orthorhombic intermetallic CaZnAl₂ [#63] by r2SCAN → Ca-3d N(EF) per eV per Ca atom 0.34, Zn-3d N(EF) per eV per Zn atom 0.009, Al-3p N(EF) per eV per Al atom 0.32
monoclinic rubidium sodium manganese oxide (Rb₂NaMnO₄) [#11] by r2SCAN+U → G-modulus 15.7 GPa, Young's modulus E 41.0 GPa, ν 0.30, mass per unit volume 3.75 g/cc, bulk modulus B 33.7 GPa, universal anisotropic index 2.5
monoclinic hafnium titanium carbide (Hf₅TiC₆) [#12] by r2SCAN → C11 498 GPa, C12 117 GPa, C13 121 GPa, C22 497 GPa, C23 121 GPa, C33 494 GPa
cubic palladium bismuth phosphide (Pd₆Bi₂P) [#225] by r2SCAN → interband part of Im ε(ω) at a photon energy of 3 eV 11, interband part of Im ε(ω) at a photon energy of 5 eV 8.5
rhombohedral Tl(NO₃)₃·3H₂O [#148] by r2SCAN+rVV10 → V/N 9.5 Å^3/atom; vs experiment: volume = 9.98 Å³/atom (diffraction)
orthorhombic gallium tantalum fluoride (GaTa₂F₁₁) [#72] by r2SCAN → average Bader charge of Ga 0.99 e, average Bader charge of Ta 3.29 e, average Bader charge of F -0.69 e
hexagonal lanthanum platinum gold boride (LaPt₃AuB) [#191] by r2SCAN → C11 274 GPa, C12 121 GPa, C13 114 GPa, C33 286 GPa, C44 31.4 GPa
hexagonal intermetallic TbPtIn [#189] by r2SCAN → V/N 21.7 Å^3/atom